Simulation summary

magnesium aluminum selenide (Mg2Al2Se5) (space group P-3m1) was studied in r2SCAN+rVV10, where its average volume per atom equals 23.1 Å^3/atom.
Within r2SCAN, scandium rhodium germanide (Sc5Rh4Ge10) (space group P4/mbm) is found to have an average volume per atom of 17.6 Å^3/atom.
Within r2SCAN, Pr2Rh5B4 (space group Fmmm) is found to have an average volume per atom of 14.1 Å^3/atom.
Within r2SCAN+rVV10, rock-salt PbPo is found to have an average volume per atom of 36.2 Å^3/atom. Experimentally, PbPo (Fm-3m) has a volume of 35.77 Å³/atom (diffraction).